Calculated properties

double perovskite TaInBa$_2$O$_6$ was studied in DFT (PBEsol), where its lattice constant a equals 8.270 Å. In experiments on TaInBa2O6 (Fm-3m), a = 8.296 Å. tetragonal NaLi$_2$CrO$_4$ (sodium lithium chromium oxide) (space group I$\bar{4}$2m) was studied in r2SCAN meta-GGA, where its calculated widest gap near the Fermi level equals 2.321 eV and its calculated gap between filled and empty levels equals 0.121 eV. Within MACE-MPA-0 (machine-learned potential), Ru3Co2Ni (space group P3m1) is found to have an elastic constant C44 of 96.40 GPa, a Poisson's ratio (Hill average) of 0.278, a longitudinal speed of sound in a polycrystal of 6.160 km/s, a transverse speed of sound in a polycrystal of 3.415 km/s and an elastic Debye temperature of 486.0 K. Within DFT (PBEsol), a (110) film of LaZrPd2 (about 7 Å thick (on the ordered crystal's own axes), with Sc for the outermost La) is found to have a work function of 3.73 eV. monoclinic In$_2$BiSe (indium bismuth selenide) (space group C2/m) was studied in HSE06 hybrid DFT, where its volume equals 27.8 Å³ per atom. An ultrathin sheet of monoclinic AsP (space group P2$_1$/m) (4 layers) was studied in HSE06+D3(BJ), where its ionization potential equals 5.17 eV. Within r2SCAN meta-GGA, a neutral K$_{\mathrm{i}}$ center in monoclinic K$_2$Na$_3$AuO$_4$ (potassium sodium gold oxide) (space group C2/m) (30-atom cell, from the pure elements) is found to have a formation energy of 1.47 eV. The (11$\bar{2}$0) surface plane of rhombohedral intermetallic CoNi$_3$ (space group R$\bar{3}$m) (7.3 Å film) was studied in DFT (PBEsol), where its surface energy equals 2.79 J/m². Within PET-OMat-S (machine-learned potential), tetragonal intermetallic W$_3$RuIr$_2$ (space group P4/mmm) is found to have a shear modulus (Hill average) of 161.5 GPa, a Young's modulus (Hill average) of 414.3 GPa, an elastic constant C11 of 605.2 GPa, an elastic constant C12 of 110.0 GPa, an elastic constant C13 of 229.8 GPa and an elastic constant C33 of 509.6 GPa. FeCo5Ga4 (space group P4/mmm) was studied in r2SCAN meta-GGA (remark: doubtful), where its density of states within about 0.2 eV of the Fermi level equals 0.344 states/eV per atom, its spin polarisation near the Fermi level equals 18.33 %, its shear modulus (Hill average) equals 91.32 GPa, its Young's modulus (Hill average) equals 235.9 GPa, its elastic constant C11 equals 255.5 GPa and its elastic constant C12 equals 154.2 GPa. A neutral Va$_{\mathrm{In}}$ center (site 2 of 2) in tetragonal intermetallic CaIn$_6$Sn (space group P4/mmm) (32-atom cell) was studied in TM, where its density of states within about 0.4 eV of the Fermi level equals 0.467 states/eV per atom. Within MACE-MPA-0 (machine-learned potential), Pb substituting for In in AgCd2InS4 (space group I-42m) (1 in 5) is found to have a substitution energy of 1.24 eV. A neutral Au$_{\mathrm{Ni}}$ center in tetragonal intermetallic Ni$_4$AuGa$_3$ (space group P4/mmm) (32-atom cell, from the pure elements) was studied in DFT (PBEsol), where its formation energy equals 1.07 eV. Within DFT (PBEsol), monoclinic RaCoN$_3$ (radium cobalt nitride) (space group C2/m) is found to have a bulk modulus of 43 GPa. trigonal intermetallic La$_2$Pd$_6$In (space group P$\bar{3}$m1) was studied in HSE06 hybrid DFT (remark: doubtful: it includes the strain energy of another functional's geometry), where its formation energy equals -0.93 eV per atom. The (101) surface plane of tetragonal intermetallic Nb$_2$Cu (space group I4/mcm) (13.3 Å film) was studied in DFT (PBEsol), where its density of states within about 0.2 eV of the Fermi level equals 1.156 states/eV per atom. VIr3 (space group P63/mmc) was studied in DFT-LDA (remark: doubtful: it includes the strain energy of another functional's geometry), where its formation energy equals -0.51 eV per atom. Within HSE06 hybrid DFT, the (110) surface plane of tetragonal intermetallic Zr$_5$Fe$_4$Co (space group P4/mmm) (8.8 Å film) (remark: doubtful: it includes the strain energy of another functional's geometry) is found to have a surface energy of 1.71 J/m². Within PET-MAD-S 1.6 (machine-learned potential), trigonal Mg$_2$Pd$_3$Sb (magnesium palladium antimonide) (space group P$\bar{3}$m1) is found to have a formation energy of -0.66 eV per atom. Within PET-OMat-S+D3(BJ) (machine-learned potential), a neutral Sn$_{\mathrm{i}}$ center in trigonal Sn$_3$Pt$_2$S$_{10}$ (tin platinum sulfide) (space group P$\bar{3}$m1) (45-atom cell, from the pure elements) (remark: doubtful: the cells may differ in a second way, such as a distortion that only some of them made, so their differences needn't come from the stated change) is found to have a formation energy of 0.64 eV. Within DFT (PBEsol), the (100) surface of KSnH (space group Ama2) (14.0 Å film) is found to have an ionization potential of 2.94 eV. A neutral Va$_{\mathrm{Al}}$ center (2-fold site) in hexagonal intermetallic BaPd$_2$Al$_9$ (space group P6/mmm) (24-atom cell) was studied in HSE06 hybrid DFT, where its density of states within about 0.4 eV of the Fermi level equals 0.194 states/eV per atom. A Si$_{\mathrm{Al}}$ center in rhombohedral ScV$_2$AlO$_6$ (scandium vanadium aluminum oxide) (space group R3) (1 in 4) was studied in r2SCAN meta-GGA, where its lattice constant a equals 5.040 Å, its lattice constant c equals 13.68 Å, its mean distance from the doped site to its 6 nearest neighbours equals 1.817 Å and its change in volume per atom equals 0.012 %. Within HSE06 hybrid DFT, As substituting for C in Y2CSe (space group P63/mmc) (1 in 8) is found to have a calculated widest gap near the Fermi level of 0.359 eV and a calculated gap between filled and empty levels of 0.000 eV. A neutral Va$_{\mathrm{Ni}}$ center (next to 6 Al and 6 Ni) in rhombohedral intermetallic Ni$_2$CuAl$_4$ (space group R3m) (28-atom cell, from the pure elements) was studied in PET-OMat-S (machine-learned potential), where its formation energy equals 1.59 eV. Within r2SCAN meta-GGA, tetragonal Sr$_2$AgCu$_3$Sb$_4$ (strontium silver copper antimonide) (space group P$\bar{4}$m2) is found to have a lattice constant a of 4.610 Å and a lattice constant c of 10.97 Å. Within HSE06 hybrid DFT, Bi substituting for Sn (next to 1 Ge and 3 Sn) in Sn5Ge7 (space group P3) (1 in 15) is found to have a substitution energy of 0.68 eV. Within r2SCAN meta-GGA, a neutral Va$_{\mathrm{Ta}}$ center (15-fold site) in monoclinic Ta$_4$IrC$_2$ (tantalum iridium carbide) (space group P2$_1$/m) (28-atom cell) is found to have a largest shift of a host atom of 0.082 Å. FeNaCs$_2$Cl$_6$ double perovskite (space group Fm$\bar{3}$m) was studied in r2SCAN meta-GGA, where its largest spin moment on one atom equals 4.072 μB. Measurements on FeNaCs2Cl6 (Fm-3m) find an ordered moment of 3.4 μB (for Fe, 1.5 K, neutron powder diffraction). Within DFT (PBEsol), tetragonal Ta$_2$Si (tantalum silicide) (space group I4/mcm) is found to have a volume of 15.8 Å³ per atom. Within r2SCAN meta-GGA, a neutral Mg-on-Zr antisite (next to 4 Hf and 8 Zr) in MgHfZr6 (space group P4/mmm) (32-atom cell) is found to have a mean outward shift of the defect site's first shell of neighbours of -0.003 Å and a largest shift of a host atom of 0.023 Å. Within PET-OMat-S (machine-learned potential), a neutral Va$_{\mathrm{Sn}}$ center in tetragonal SrPd$_2$SnAs (strontium palladium tin arsenide) (space group P4/nmm) (30-atom cell, from the pure elements) is found to have a formation energy of 1.85 eV.